We ran PBE on cubic perovskite LAO (uniaxially strained by -1% along [110]) and found that its calculated band gap Eg is 3.40 eV. Measurements on unstrained LaAlO3 (perovskite) find a band gap of 5.6 eV (d-state bandgap).

When HgZn2O3 in P3m1, No. 156 (using the CdZn2O3 cell parameters) is calculated with r2SCAN, the calculated band gap Eg is 0.00 eV.

We ran r2SCAN on Cs2Sn2Cl3Br3 in Pmm2 (+1.2% biaxial strain in the (001) plane) and found that its calculated band gap Eg is 1.22 eV. In the lab, unstrained CsSnCl1.5Br1.5 (alloy, Pm-3m) shows a band gap of 2.26 eV (diffuse reflectance).

When GeSnO3 in Pm-3m, No. 221 is calculated with HSE06, the calculated band gap Eg is 3.03 eV.